First-principles data

## CO2 (C222_1)
DFT (PBE) results
volume: 8 Å³/atom
experimental value: CO2 (Pa-3): volume = 14.82 Å³/atom (150 K, diffraction)

## PtCo2NiB4 (Pm), -1.5% biaxial strain in the (100) plane
r2SCAN meta-GGA results
volume: 8 Å³/atom

## ordered In0.5Al0.5P (P-4m2), -1% uniaxial strain along [001]
SevenNet-0 (machine-learned potential) results
volume: 23 Å³/atom

## ordered Sn0.25Si1.75C (P3m1)
rev-vdW-DF2 results
volume: 14 Å³/atom

## tetragonal ZrAl3, at 4 GPa
r2SCAN meta-GGA results
volume: 17 Å³/atom
experimental value: ZrAl3 (I4/mmm) at ambient pressure: volume = 17.34 Å³/atom (diffraction)

## Ir, +1.5% biaxial strain in the (111) plane
GFN1-xTB (tight binding) results
volume: 16 Å³/atom
experimental value: unstrained Ir (Fm-3m): volume = 14.15 Å³/atom (diffraction)

## ordered Hf0.25Ti0.75O2 (Cm), +1% biaxial strain in the (100) plane
DFT (PBEsol) results
volume: 13 Å³/atom

## ordered Ta0.8Nb0.2C (P-6m2)
PET-MAD-S 1.6 (machine-learned potential) results
volume: 12 Å³/atom